First-principles data

(100)-oriented Ru2Ir surface (Immm), slab thickness = 8.1 Å by GGA-PBE -> vacuum work function 4.45 eV
(10-10)-oriented TiSe surface (P6_3/mmc), slab thickness = 11.6 Å by optB88-vdW -> vacuum work function 4.14 eV
(010)-oriented ordered ZrSi0.5Ge0.5 surface (P2_1/m), slab thickness = 3.9 Å by r²SCAN -> vacuum work function 3.92 eV
Ga2Cu, (110) thin film, thickness ≈ 10 Å, Pt substituted for the outermost Ga by DFT-LDA -> vacuum work function 5.26 eV
(11-20)-oriented VSe surface (P6_3/mmc), slab thickness = 5.5 Å by GGA-PBE (remark: not the ground state) -> vacuum work function 4.54 eV
InP, (110) film, about 8 Å thick by AM05 -> vacuum work function 4.65 eV
(10-10)-oriented anti-NiAs-type NbN surface, slab thickness = 10.1 Å by r2SCAN+rVV10 -> vacuum work function 4.09 eV; vs lab value: NbN (phase not stated): work function 3.92 eV
(001)-oriented beta-MnO2 surface (P4_2/mnm), slab thickness = 7.2 Å by GGA-PBE (remark: not the ground state) -> vacuum work function 5.56 eV; vs lab value: MnO2 (β, P42/mnm): work function 5.38 eV (pyrolytic, n-type, high vacuum after heat treatment)
HfTe2, neutral Te vacancy in a sheet, 36-atom cell by DFT-LDA -> vacuum work function 4.85 eV
2H graphite (C), two-dimensional structure, number of layers: 1 by HSE03 (remark: doubtful) -> vacuum work function 4.30 eV; vs lab value: C (graphene monolayer, P63/mmc): work function 4.4 eV (monolayer, UPS)
(010)-oriented CaHfPt2 surface (Amm2), slab thickness = 10.1 Å by GGA-PBEsol -> vacuum work function 2.96 eV
(010)-oriented ordered W0.75Mo0.25Si2 surface (Cmmm), slab thickness = 7.9 Å by r²SCAN -> vacuum work function 4.56 eV